DFT results

We ran DFT (LDA) on YGaAl3N5 (space group Imm2) (+1.5% biaxial strain in the (100) plane) and found that its calculated minimum vertical band gap is 2.022 eV.
When GaAlBAs3 (space group P3m1) (at 2.5 GPa) is calculated with r2SCAN0, the calculated minimum vertical band gap is 1.990 eV.
We ran DD-RSH-CAM on 3R-molybdenum(IV) selenide (space group No. 160) (uniaxially strained by +0.5% along [1-100]) and found that its calculated minimum vertical band gap is 1.996 eV. In the lab, unstrained MoSe2 (P63/mmc) shows a smallest direct gap of 1.55 eV (single crystal, 300 K, A exciton transition energy, exciton binding not added, piezoreflectance).
When Li2HgBr2I2 (space group No. 1) is calculated with hybrid DFT (HSE06), the calculated minimum vertical band gap is 3.259 eV.
We ran GLLB-SC on ordered Sc0.5Al0.5N (space group No. 141) (+1.5% (001) biaxial strain, out-of-plane dimension fixed) and found that its calculated minimum vertical band gap is 2.698 eV.
We ran DFT (LDA) on Hf2Zr2S3Se5 (space group No. 156) (-1.5% (0001) biaxial strain) (remark: doubtful: the gap is so narrow that the bands may be crossed or inverted) and found that its calculated minimum vertical band gap is 0.837 eV.
When Al2Tl2SSe3 (space group P3m1) (-3% biaxial strain in the (0001) plane) is calculated with DFT (r2SCAN), the calculated minimum vertical band gap is 1.186 eV.
We ran DFT (r2SCAN) on Mg2Cd2Se3Te (space group Pm) and found that its calculated minimum vertical band gap is 1.588 eV.
When ZrAs2O6F2 (space group P-3m1) (at 8 GPa) is calculated with rVV10, the calculated minimum vertical band gap is 3.259 eV.
We ran WC on Ba4AsSe2F (space group No. 10) and found that its calculated minimum vertical band gap is 0.682 eV.
When YScIn2N4 (space group P-42m) is calculated with RS-DDH, the calculated minimum vertical band gap is 2.521 eV.
When rock-salt CaO (space group Fm-3m) (+4.5% shear strain between [110] and [001]) is calculated with MS2, the calculated minimum vertical band gap is 4.330 eV. As measured, unstrained CaO (NaCl type, Fm-3m) has a smallest direct gap of 6.88 eV (single crystal, 2 K, direct gap at X point).
We ran hybrid DFT (HSE06) on SiH4 (monosilane) (space group No. 15) (P = 8 GPa) and found that its calculated minimum vertical band gap is 6.139 eV.
We ran AM05 on SrGa2S4 (strontium gallium sulfide) (space group No. 97) and found that its calculated minimum vertical band gap is 2.842 eV.
When SiSSe (space group No. 12) is calculated with HSE06+D3, the calculated minimum vertical band gap is 3.835 eV.
When rhombohedral double perovskite Ba2BiSbO6 (-1% (0001) biaxial strain) is calculated with hybrid DFT (HSE06), the calculated minimum vertical band gap is 4.002 eV.
When Y2C3N6 (space group No. 12) (-4.5% (001) biaxial strain, out-of-plane dimension fixed) is calculated with HISS, the calculated minimum vertical band gap is 4.214 eV, the energy relative to the unstrained structure is 37.32 meV/atom and the average in-plane normal stress (+ tensile, − compressive) is -11.63 GPa.
We ran hybrid DFT (HSE06) on Na2YInO4 (space group P2/m) (on the lattice of Na2YBiO4) and found that its calculated minimum vertical band gap is 3.591 eV.
When chalcopyrite cadmium silicon diarsenide is calculated with DD-r2SCANH, the calculated minimum vertical band gap is 1.400 eV. Experimentally, it has a band gap of 1.6 eV.
We ran hybrid DFT (HSE06) on In2GaAl2P5 (space group No. 160) (P = 1 GPa) and found that its calculated minimum vertical band gap is 1.937 eV.
When BaZrN2 (space group No. 122) is calculated with DFT (r2SCAN), the calculated minimum vertical band gap is 2.701 eV. When BaZrN2 (P4/nmm) is measured, the smallest direct gap is 1.99 eV (298 K, diffuse reflectance).
We ran DD-r2SCANH on K2LiScI2Br4 (space group No. 87) (-0.75% (110) biaxial strain) and found that its calculated minimum vertical band gap is 5.424 eV.
When ordered Cd0.375Zn0.625S (space group No. 156) is calculated with r2SCANh, the calculated minimum vertical band gap is 2.464 eV.
When SnZn3Se2Te2 (space group No. 38) is calculated with hybrid DFT (HSE06), the calculated minimum vertical band gap is 1.996 eV and the mh* (harmonic average over directions) is 0.469 m_e.
We ran r2SCANh on Ba3Ga2O6 (space group No. 139) and found that its calculated minimum vertical band gap is 2.762 eV.
We ran DFT (r2SCAN) on NaLi3Sr2S4 (space group No. 8) and found that its calculated minimum vertical band gap is 3.913 eV.
We ran GLLB-SC on Ge2STe (space group R3m) and found that its calculated minimum vertical band gap is 1.045 eV.
When NaAg3ZrSe4 (space group No. 215) is calculated with DFT-PBEsol, the calculated minimum vertical band gap is 1.530 eV.
We ran DD-RSH-CAM on MgLu2HfO6 (space group No. 146) and found that its calculated minimum vertical band gap is 7.864 eV.
When AlTe (aluminium monotelluride) (space group No. 166) (-0.75% (0001) biaxial strain) is calculated with GW (G₀W₀@PBEsol), the calculated minimum vertical band gap is 2.631 eV.
We ran OFR2 on AgHg2AlTe4 (space group No. 121) (P = 6 GPa) and found that its calculated minimum vertical band gap is 0.682 eV.
When Sn3TeSe8 (space group No. 166) (shear strain of +2.25% between the [11-20] and [0001] directions) is calculated with BEEF-vdW, the calculated minimum vertical band gap is 0.765 eV.